Calculated properties

According to PET-OMAD-S (machine-learned potential), PtRu6 in No. 166 has a Voigt–Reuss–Hill shear modulus of 181.6 GPa, a Hill-averaged Young's modulus of 456.9 GPa, a second-order elastic constant C11 of 592.9 GPa, a second-order elastic constant C12 of 200.9 GPa, a second-order elastic constant C13 of 164.4 GPa and a second-order elastic constant C33 of 590.2 GPa. At the SevenNet-0 (machine-learned potential) level, Mg3Pt2PdGa3 in P-62m (remark: doubtful: it relaxed to a cell whose proportions differ from the given one's by over 8%) shows a Voigt–Reuss–Hill shear modulus of 15.07 GPa, a Hill-averaged Young's modulus of 42.55 GPa, a second-order elastic constant C11 of 136.8 GPa, a second-order elastic constant C12 of 99.73 GPa, a second-order elastic constant C13 of 86.87 GPa and a second-order elastic constant C33 of 72.59 GPa. According to SevenNet-0 (machine-learned potential), Ca3Hf2N6Sn in No. 12 has a Voigt–Reuss–Hill shear modulus of 78.30 GPa, a Hill-averaged Young's modulus of 197.1 GPa, an ω_max(Γ) of the simulation cell of 539.9 cm-1, a mixing enthalpy with respect to R-3m CaHfN2 and R-3m CaSnN2 of 8.706 meV atom⁻¹, a Poisson's ratio (Voigt–Reuss–Hill average) of 0.259 and a longitudinal wave velocity of the polycrystalline aggregate of 5.823 km/s. In experiments on BaSnO3 (Pm-3m), the shear modulus is 99.9 GPa (polycrystal, 95% dense, ultrasonic pulse-echo), the Young's modulus is 244 GPa (cubic, ceramic, 298 K, about 95% dense), the Poisson's ratio is 0.22 (ceramic, 298 K, 95% dense, derived from measured E and G), the longitudinal speed of sound is 6373 m/s (cubic, ceramic, ultrasonic pulse-echo), the transverse speed of sound is 3.82 km/s (polycrystal, 95% dense, 295 K, ultrasonic pulse-echo) and the Debye temperature is 497 K (single crystal, calorimetric, flux-grown, undoped). According to PET-OMat-S (machine-learned potential), perovskite barium tin oxide has a Voigt–Reuss–Hill shear modulus of 87.35 GPa, a Hill-averaged Young's modulus of 215.1 GPa, a Poisson's ratio (Voigt–Reuss–Hill average) of 0.231, a longitudinal wave velocity of the polycrystalline aggregate of 6.032 km/s, a speed of sound (shear waves, polycrystal) of 3.566 km/s and a Debye temperature from elastic wave velocities of 480.1 K. According to MACE-MPA-0 (machine-learned potential), Mg2Zn4Se4TeS in Cm has a Voigt–Reuss–Hill shear modulus of 21.23 GPa, a Hill-averaged Young's modulus of 55.81 GPa, an ω_max(Γ) of the simulation cell of 309.6 cm-1, a mixing enthalpy with respect to Imm2 MgZn2Se2Te and Imm2 MgZn2Se2S of 8.524 meV atom⁻¹, a Poisson's ratio (Voigt–Reuss–Hill average) of 0.315 and a longitudinal wave velocity of the polycrystalline aggregate of 4.264 km/s. According to PET-MAD-S 1.6 (machine-learned potential), Ta6W in No. 12 has a Voigt–Reuss–Hill shear modulus of 43.19 GPa, a Hill-averaged Young's modulus of 118.1 GPa, an ω_max(Γ) of the simulation cell of 137.9 cm-1, a Poisson's ratio (Voigt–Reuss–Hill average) of 0.367, a longitudinal wave velocity of the polycrystalline aggregate of 3.479 km/s and a speed of sound (shear waves, polycrystal) of 1.595 km/s. Experimentally, BaAl2O4 (P63) has a Debye temperature of 428 K (polycrystal, calorimetric, relaxation calorimetry). At the r²SCAN level, BaAl2O4 in Ama2 shows a Voigt–Reuss–Hill shear modulus of 43.14 GPa, a Hill-averaged Young's modulus of 111.9 GPa, a Poisson's ratio (Voigt–Reuss–Hill average) of 0.296, a longitudinal wave velocity of the polycrystalline aggregate of 6.045 km/s, a speed of sound (shear waves, polycrystal) of 3.251 km/s and a Debye temperature from elastic wave velocities of 439.8 K. According to PET-OMat-S (machine-learned potential), Sc3Zr3FeBi2 in P-62m has a Voigt–Reuss–Hill shear modulus of 39.29 GPa, a Hill-averaged Young's modulus of 101.3 GPa, a second-order elastic constant C11 of 131.3 GPa, a second-order elastic constant C12 of 58.47 GPa, a second-order elastic constant C13 of 59.11 GPa and a second-order elastic constant C33 of 108.1 GPa. At the PET-MAD-S 1.6 (machine-learned potential) level, Al4SbTe3 in No. 139 shows a Voigt–Reuss–Hill shear modulus of 42.73 GPa, a Hill-averaged Young's modulus of 105.1 GPa, a second-order elastic constant C11 of 140.8 GPa, a second-order elastic constant C12 of 25.49 GPa, a second-order elastic constant C13 of 28.21 GPa and a second-order elastic constant C33 of 137.8 GPa. At the MACE-MPA-0 (machine-learned potential) level, CuMn2Ni2Pd in No. 139 shows a Voigt–Reuss–Hill shear modulus of 41.32 GPa, a Hill-averaged Young's modulus of 113.6 GPa, an ω_max(Γ) of the simulation cell of 244.2 cm-1, a mixing enthalpy with respect to P4/mmm Mn2Pd3Cu and P4/mmm Mn2Ni3Cu of 47.47 meV atom⁻¹, a Poisson's ratio (Voigt–Reuss–Hill average) of 0.374 and a longitudinal wave velocity of the polycrystalline aggregate of 4.954 km/s. According to PET-MAD-S 1.6+D3(BJ) (machine-learned potential), In4SSe3 in No. 6 has a Voigt–Reuss–Hill shear modulus of 15.94 GPa, a Hill-averaged Young's modulus of 40.57 GPa and a Poisson's ratio (Voigt–Reuss–Hill average) of 0.272. According to PET-OMAD-S (machine-learned potential), MoN2Ta in No. 187 has a Voigt–Reuss–Hill shear modulus of 203.6 GPa, a Hill-averaged Young's modulus of 507.9 GPa, a second-order elastic constant C11 of 525.0 GPa, a second-order elastic constant C12 of 212.9 GPa, a second-order elastic constant C13 of 212.2 GPa and a second-order elastic constant C33 of 716.4 GPa. According to PBEsol, CaZrV2O8 in I-4m2 has a Voigt–Reuss–Hill shear modulus of 53.97 GPa, a Hill-averaged Young's modulus of 143.9 GPa, a second-order elastic constant C11 of 254.7 GPa, a second-order elastic constant C12 of 55.28 GPa, a second-order elastic constant C13 of 89.64 GPa and a second-order elastic constant C33 of 341.8 GPa. At the PET-OMat-S+D3(BJ) (machine-learned potential) level, LaLi2NaP2 in No. 164 shows a Voigt–Reuss–Hill shear modulus of 48.00 GPa, a Hill-averaged Young's modulus of 112.7 GPa, a second-order elastic constant C11 of 128.5 GPa, a second-order elastic constant C12 of 25.32 GPa, a second-order elastic constant C13 of 28.53 GPa and a second-order elastic constant C33 of 98.96 GPa. At the MACE-MPA-0 (machine-learned potential) level, CsO4I in I41/amd shows a Voigt–Reuss–Hill shear modulus of 4.44 GPa, a Hill-averaged Young's modulus of 11.92 GPa, a second-order elastic constant C11 of 19.84 GPa, a second-order elastic constant C12 of 3.98 GPa, a second-order elastic constant C13 of 10.89 GPa and a second-order elastic constant C33 of 30.97 GPa. According to EAM (force field), Fe4Ni7Pd in No. 2 has a Voigt–Reuss–Hill shear modulus of 57.19 GPa, a Hill-averaged Young's modulus of 152.0 GPa, a Poisson's ratio (Voigt–Reuss–Hill average) of 0.329, a longitudinal wave velocity of the polycrystalline aggregate of 5.019 km/s, a speed of sound (shear waves, polycrystal) of 2.535 km/s and a Debye temperature from elastic wave velocities of 374.7 K. According to PET-MAD-S 1.6 (machine-learned potential), GeIn4S3 in No. 139 has a Voigt–Reuss–Hill shear modulus of 29.54 GPa, a Hill-averaged Young's modulus of 76.36 GPa, a second-order elastic constant C11 of 109.7 GPa, a second-order elastic constant C12 of 35.04 GPa, a second-order elastic constant C13 of 37.35 GPa and a second-order elastic constant C33 of 113.1 GPa. At the PET-OMat-S (machine-learned potential) level, Ga2Ge2Y3 in No. 12 shows a Voigt–Reuss–Hill shear modulus of 47.17 GPa, a Hill-averaged Young's modulus of 116.3 GPa, a Poisson's ratio (Voigt–Reuss–Hill average) of 0.232, a longitudinal wave velocity of the polycrystalline aggregate of 4.811 km/s, a speed of sound (shear waves, polycrystal) of 2.841 km/s and a Debye temperature from elastic wave velocities of 332.5 K. According to HSE06, AgAlSe2 in P-4m2 has a Voigt–Reuss–Hill shear modulus of 19.49 GPa, a Hill-averaged Young's modulus of 52.52 GPa, a second-order elastic constant C11 of 95.29 GPa, a second-order elastic constant C12 of 26.77 GPa, a second-order elastic constant C13 of 47.53 GPa and a second-order elastic constant C33 of 82.54 GPa. According to PET-OMAD-S (machine-learned potential), In5N4P in No. 160 has a Voigt–Reuss–Hill shear modulus of 39.93 GPa, a Hill-averaged Young's modulus of 106.8 GPa, a second-order elastic constant C11 of 167.7 GPa, a second-order elastic constant C12 of 84.48 GPa, a second-order elastic constant C13 of 69.76 GPa and a second-order elastic constant C33 of 202.4 GPa. According to PBEsol, AsCaCu in No. 189 has a Voigt–Reuss–Hill shear modulus of 46.19 GPa, a Hill-averaged Young's modulus of 115.2 GPa, a second-order elastic constant C11 of 121.6 GPa, a second-order elastic constant C12 of 45.06 GPa, a second-order elastic constant C13 of 50.96 GPa and a second-order elastic constant C33 of 150.2 GPa. At the PET-OMat-S+D3(BJ) (machine-learned potential) level, AlGaInP3 in No. 9 shows a Voigt–Reuss–Hill shear modulus of 41.11 GPa, a Hill-averaged Young's modulus of 104.8 GPa, a Poisson's ratio (Voigt–Reuss–Hill average) of 0.274, a HV (empirical estimate) of 6.208 GPa, a longitudinal wave velocity of the polycrystalline aggregate of 5.850 km/s and a speed of sound (shear waves, polycrystal) of 3.263 km/s. At the MACE-MPA-0 (machine-learned potential) level, HfNi9Ti8 in No. 157 shows a Voigt–Reuss–Hill shear modulus of 24.29 GPa, a Hill-averaged Young's modulus of 68.75 GPa, a second-order elastic constant C11 of 176.3 GPa, a second-order elastic constant C12 of 121.3 GPa, a second-order elastic constant C13 of 111.1 GPa and a second-order elastic constant C33 of 179.0 GPa. At the PBEsol level, Al4As2NP in No. 121 shows a Voigt–Reuss–Hill shear modulus of 49.90 GPa, a Hill-averaged Young's modulus of 127.7 GPa, a second-order elastic constant C11 of 143.2 GPa, a second-order elastic constant C12 of 74.29 GPa, a second-order elastic constant C13 of 75.16 GPa and a second-order elastic constant C33 of 133.8 GPa. At the MACE-MPA-0 (machine-learned potential) level, CrNi5Zn4 in No. 123 shows a Voigt–Reuss–Hill shear modulus of 68.79 GPa, a Hill-averaged Young's modulus of 179.5 GPa, a second-order elastic constant C11 of 241.4 GPa, a second-order elastic constant C12 of 72.06 GPa, a second-order elastic constant C13 of 139.3 GPa and a second-order elastic constant C33 of 198.2 GPa. According to PET-OMat-S (machine-learned potential), RuNi4Pd in P4/mmm has a Voigt–Reuss–Hill shear modulus of 91.08 GPa, a Hill-averaged Young's modulus of 237.8 GPa, a second-order elastic constant C11 of 343.2 GPa, a second-order elastic constant C12 of 123.2 GPa, a second-order elastic constant C13 of 163.2 GPa and a second-order elastic constant C33 of 253.9 GPa. At the SG4 level, Cu2GaInS4 in No. 121 shows a Voigt–Reuss–Hill shear modulus of 29.53 GPa, a Hill-averaged Young's modulus of 79.14 GPa, a second-order elastic constant C11 of 107.2 GPa and a second-order elastic constant C12 of 73.37 GPa. At the PBEsol level, MgTaRuIr in F-43m shows a Voigt–Reuss–Hill shear modulus of 124.9 GPa, a Hill-averaged Young's modulus of 317.8 GPa, a second-order elastic constant C11 of 390.5 GPa, a second-order elastic constant C12 of 154.3 GPa, a second-order elastic constant C44 of 129.6 GPa and a Poisson's ratio (Voigt–Reuss–Hill average) of 0.273. At the rigid-ion Morse (force field) level, Ca5O6Sr in No. 12 shows a Voigt–Reuss–Hill shear modulus of 60.35 GPa, a Hill-averaged Young's modulus of 153.0 GPa, a Poisson's ratio (Voigt–Reuss–Hill average) of 0.268, a longitudinal wave velocity of the polycrystalline aggregate of 7.117 km/s, a speed of sound (shear waves, polycrystal) of 4.007 km/s and a Debye temperature from elastic wave velocities of 548.9 K. According to MACE-MPA-0 (machine-learned potential), AuRu2Sc3 in No. 123 has a Voigt–Reuss–Hill shear modulus of 54.90 GPa, a Hill-averaged Young's modulus of 142.8 GPa, a second-order elastic constant C11 of 228.6 GPa, a second-order elastic constant C12 of 66.82 GPa, a second-order elastic constant C13 of 80.35 GPa and a second-order elastic constant C33 of 167.8 GPa. According to r²SCAN+D3(BJ), CdHgO6V2 in No. 1 has a Voigt–Reuss–Hill shear modulus of 15.68 GPa, a Hill-averaged Young's modulus of 42.93 GPa, an ω_max(Γ) of the simulation cell of 1003 cm-1, a Poisson's ratio (Voigt–Reuss–Hill average) of 0.369, a longitudinal wave velocity of the polycrystalline aggregate of 3.638 km/s and a speed of sound (shear waves, polycrystal) of 1.659 km/s. At the PBEsol level, As3Ga4InN2 in No. 160 shows a Voigt–Reuss–Hill shear modulus of 38.01 GPa, a Hill-averaged Young's modulus of 98.61 GPa, a second-order elastic constant C11 of 125.6 GPa, a second-order elastic constant C12 of 55.36 GPa, a second-order elastic constant C13 of 46.87 GPa and a second-order elastic constant C33 of 187.3 GPa.